Computed values

## Hf$_{2}$Zr$_{2}$Co$_{4}$ZnCd in C2
HSE06 results
D(E) averaged from about 0.4 eV below to about 0.4 eV above E$_{F}$: 0.475 states/eV per atom
alloy formation enthalpy from the Imm2 parent compounds HfZrCo$_{2}$Zn and HfZrCo$_{2}$Cd: -4.972 meV/atom

## Mg$_{2}$Cu$_{3}$Sb in R-3m
r²SCAN+D3(BJ)-ATM results
V/N: 16.1 A^3/atom

## ramsdellite TiO$_{2}$, on the lattice of ZrO2
HISS+SOC results
calculated direct gap E$_{g}$,dir: 5.276 eV
observed: unstrained TiO2 (anatase, I41/amd): smallest direct gap 3.98 eV (experiment quoted from earlier work)

## ScZrRuIr in F-43m
PBEsol results
D(E) averaged from about 0.2 eV below to about 0.2 eV above E$_{F}$: 0.255 states/eV per atom
modulus of rigidity (Hill average): 85.41 GPa
E$_{VRH}$: 223.0 GPa
second-order elastic constant C$_{11}$: 314.8 GPa
second-order elastic constant C$_{12}$: 129.5 GPa
second-order elastic constant C$_{44}$: 80.89 GPa

## Li$_{2}$AuCu$_{3}$ in P4/mmm
optPBE-vdW results
lowest zone-center optical phonon frequency (negative if imaginary): 85.01 1/cm

## Ba$_{2}$Fe$_{2}$OS$_{2}$F$_{2}$ in I4/mmm
HSE06 results
magnetic moment per atom: 0.89 Bohr magnetons per atom

## InGa$_{2}$Al$_{3}$P$_{6}$ in P-4m2
PBEsol results
transverse wave speed c$_{T}$ in a polycrystalline solid: 3.621 km s⁻¹
θ$_{D}$^el: 434.2 K

## PbBi$_{2}$O$_{4}$ in R-3m
HSE06 results
calculated direct gap E$_{g}$,dir: 2.912 eV

## W$_{2}$IrNiCu$_{2}$Al$_{2}$ in P-4m2, on the lattice of Ti2IrNiCu2Al2
HSE06 results
D(E) averaged from about 0.2 eV below to about 0.2 eV above E$_{F}$: 0.522 states/eV per atom

## PtPd6Au in Fm-3m
HSE06 results
lowest zone-center optical phonon frequency (negative if imaginary): 88.93 1/cm

## TiB in Cmcm
MS-B86bl results
D(E) averaged from about 0.2 eV below to about 0.2 eV above E$_{F}$: 0.487 states/eV per atom
mean Fermi velocity ⟨v$_{F}$⟩: 4.065 10⁵ m/s

## ZrTaAu$_{8}$ in Cmmm
r²SCAN results
remark: without LO-TO splitting
top zone-centre optical mode: 212 1/cm

## CdPb$_{3}$S$_{3}$Se in Pmmm
r²SCAN results
lowest zone-center optical phonon frequency (negative if imaginary): -29.62 1/cm

## CuZnSb in Cmcm
r²SCAN+rVV10 results
remark: without LO-TO splitting
top zone-centre optical mode: 240 1/cm

## Ga$_{4}$TeSe$_{3}$ in Pm
r²SCAN+D3(BJ) results
directionally averaged hole effective mass (harmonic mean): 0.297 m_e
modulus of rigidity (Hill average): 18.31 GPa
E$_{VRH}$: 45.58 GPa
frequency of the highest optical mode at Γ in the computed cell: 309.9 1/cm
alloy formation enthalpy from the R3m parent compounds GaSe and GaTe: 16.14 meV/atom
ν$_{VRH}$: 0.245

## PbAlBHfSe$_{6}$ in R3
r²SCAN results
volumetric mass density: 5.721 g/cm3
mean nearest-neighbour (NN) spacing: 2.314 Å
cell parameter a: 6.534 Å
unit cell dimension c: 21.13 Å
B–neighbour distance averaged over the 3 closest atoms: 1.983 Å
Al–neighbour distance averaged over the 3 closest atoms: 2.457 Å